ordered Ba0.5Ca0.5AuAg (space group P-3m1, #164) by r²SCAN+SOC -> DOS within ~0.2 eV of EF 0.339 states/eV per atom
La3Ni2Au (space group P4/mmm), on the lattice of Y3Ni2Au by DFT (r2SCAN) -> DOS within ~0.2 eV of EF 0.898 states/eV per atom
PbCd2ZnSe4 (space group Pm), -2.4% biaxial strain in the (001) plane by DD-RSH-CAM -> computed band gap 1.81 eV
Pb3Si4Ge7 (space group R3m) by r²SCAN+SOC (remark: doubtful: it includes the strain energy of another functional's geometry) -> formation energy 0.21 eV/atom
CdLuNO (space group Pmma), on the lattice of MgLuNO by DFT (r2SCAN) -> softest optical mode frequency at q = 0 (negative if unstable) 23.45 cm⁻¹
HfTa5C6 (space group P-3m1, #164) by DFT (PBEsol) -> DOS within ~0.4 eV of EF 0.292 states/eV per atom, Hill-averaged shear modulus GH 221.4 GPa, VRH Young's modulus 542.2 GPa, stiffness matrix element C11 607.2 GPa, stiffness matrix element C12 166.9 GPa, stiffness matrix element C13 208.8 GPa
pyrite-type MgSe2 (space group Pa-3, #205) by PET-OMAD-S (machine-learned potential) (remark: without LO-TO splitting) -> highest optical phonon frequency at Γ 264 cm⁻¹
Heusler Co2MnGa (space group Fm-3m), +0.8% uniaxial strain along [110] by DFT (r2SCAN) -> mass per unit volume 8.773 g/cm3, average nearest-neighbor distance ⟨dNN⟩ 2.456 Å, minimum distance from Ga to its nearest neighbors 2.456 Å, d_max from Ga to its first coordination shell 2.467 Å, mean strain normal to the load axis -0.204 %
SnGe8Pb3 (space group Pmm2, #25), external pressure of 1 GPa by SevenNet-0 (machine-learned potential) (remark: doubtful: it relaxed to a cell whose proportions differ from the given one's by over 8%) -> volume 28.7 A^3/atom
Na3ScP2O8 (space group C2/m, #12) by DFT (r2SCAN) -> εs 13.7
BaCu2P4 (space group I4/mmm, #139) by LAK -> DOS within ~0.2 eV of EF 0.321 states/eV per atom
zinc-blende gallium nitride by DFT (r2SCAN) -> Hill-averaged shear modulus GH 114.2 GPa, VRH Young's modulus 287.0 GPa, stiffness matrix element C11 285.9 GPa, stiffness matrix element C12 152.1 GPa, stiffness matrix element C44 163.3 GPa, VRH Poisson's ratio 0.257; vs measured: C11 = 285 GPa (4.7 K, picosecond acoustics); GaN (F-43m): Young's modulus = 293 GPa (film, Berkovich nanoindentation), C12 = 149 GPa (film, 515 nm, 295 K, surface Brillouin scattering), C44 = 157.7 GPa (film, 515 nm, 295 K, surface Brillouin scattering); GaN (wurtzite, P63mc): shear modulus = 121 GPa (single crystal, indentation), Poisson's ratio = 0.23
MgSm2Y (space group P4mm, #99) by PET-OMat-S (machine-learned potential) -> formation energy -0.04 eV/atom
CsScS2O8 (space group P-3m1, #164), at the lattice parameters of RbScS2O8 by hybrid DFT (HSE06) -> computed band gap 6.27 eV
CsKTeBr4I2 (space group I-4m2, #119) by hybrid DFT (HSE06) -> computed band gap 2.22 eV
Hg2STe (space group P-4m2), +1% biaxial strain in the (001) plane by DFT (PBEsol) -> E(ε) − E(0) 0.745 meV per atom, mean in-plane stress (negative in compression) 0.409 GPa
LaAg (space group Pm-3m), on the lattice of LaIn by DFT (PBEsol) -> DOS within ~0.2 eV of EF 1.105 states/eV per atom, mean magnitude of the group velocity on the Fermi surface 4.273 10⁵ m/s, intraband plasma frequency ωp (isotropic average) 4.593 eV, ρ0λ averaged over transport directions 12.34 10⁻¹⁶ Ω m²
Mg2La2Pd (space group I4/mmm, #139), (001) biaxial strain, ε = +3% by DFT (r2SCAN) (remark: without LO-TO splitting) -> highest optical phonon frequency at Γ 208 cm⁻¹
Na2ZnSiS2Se2 (space group Fmm2, #42) by SCAN0 -> computed smallest direct gap 3.474 eV
ordered Ga0.5Al0.5Te0.5S0.5 (space group P3m1, #156), (0001) biaxial strain, ε = -2.4% by r²SCAN+rVV10 -> volume 25.3 A^3/atom
ordered Sn0.5Ge0.5S0.25Te0.75 (space group R3m, #160) by DFT (r2SCAN) (remark: without LO-TO splitting) -> highest optical phonon frequency at Γ 211 cm⁻¹
ScBi2O4Br (space group P4/mmm) by WC -> directionally averaged hole effective mass (harmonic mean) 0.830 m0
ordered Mg0.5Cd0.5O (space group Pmmn, #59) by DFT (r2SCAN) -> formation energy -2.08 eV/atom
W2NiAl3 (space group R-3m), -3% uniaxial strain along [0001] by DFT (PBEsol) (remark: without LO-TO splitting) -> highest optical phonon frequency at Γ 593 cm⁻¹